GeSi5N8 (space group Pm), +2% biaxial strain in the (001) plane by DFT-r2SCAN (remark: doubtful) → strain energy per atom 12.53 meV atom⁻¹
BiTlCs2Br6 (space group #225), +0.75% (001) biaxial strain by DFT-PBE → computed band gap 1.7 eV
Ru2Co2Ni (space group R3m) by LDA (VWN) → electronic density of states near the Fermi level (within about 0.2 eV) 1.324 states/eV per atom, spin polarisation of the electronic states near the Fermi level -25.45 %, maximum local spin moment 1.666 μB
Zn4TeSe3 (space group #215), at a pressure of 8 GPa by HSE06@PBE → computed lowest direct band-gap energy E_dir 2.211 eV
bismuth ferrite (BiFeO3) (space group #161), non-spin-polarized by DFT-PBEsol → electronic density of states near the Fermi level (within about 0.2 eV) 1.028 states/eV per atom, ΔE relative to the FM-initialized calculation 320.1 meV per Fe atom
Sn2S2TeSe (space group #156) by DFT-r2SCAN → computed band gap 0.0 eV
SiO2 (space group P6222) by DFT (LDA) → computed lowest direct band-gap energy E_dir 5.571 eV [observed: SiO2 (P42/mnm): optical gap 8.75 eV (single crystal, 290 K, optical absorption threshold)]
monoclinic zirconia (space group #14), -1.5% (001) biaxial strain by PET-MAD-S 1.6+D3(BJ) (machine-learned potential) → strain energy per atom 6.586 meV atom⁻¹, mean in-plane stress σ∥ (positive = tensile) -6.046 GPa
Cd4SSe3 (space group #8), +1% [010] uniaxial strain by RPBE → volume per atom 30 Å³/atom
Zr2Ta3NbN6 (space group P-6m2) by SevenNet-l3i5 (machine-learned potential) → volume per atom 11 Å³/atom
NiPtFe2 (space group #47), +1.5% (010) biaxial strain by EAM (force field) → strain energy per atom 0.835 meV atom⁻¹, mean in-plane stress σ∥ (positive = tensile) 0.513 GPa
TiGe (space group P63/mmc) by AM05 → volume per atom 17 Å³/atom